DFT results

compound, space group, case, functional, volume [Å³/atom], experiment
Ni8GeSi3, "Pm, #6", -, DFT (PBEsol), 10.8, -
Bi3AuGa2, "P6/mmm, #191", -, PET-OMAD-S (machine-learned potential), 24.9, -
PbSe, P63/mmc, -, vdW-DF-cx, 29.7, "PbSe (Fm-3m): volume = 28.45 Å³/atom (120 K, diffraction)"
Sc3GaAl2N6, Amm2, -, DFT (PBEsol), 11.7, -
GaAlP2, Pm, Pm order with 44% unlike pairs, GFN1-xTB (tight binding), 21.9, -
FeCsSe2O8, "P321, #150", -, PBE+U, 19.1, -
InScN2, "P-1, #2", -, DFT (PBE), 12.3, -
LaB2, "P6/mmm, #191", "(11-20) biaxial strain, ε = +1.5%", DFT (PBE), 14.0, -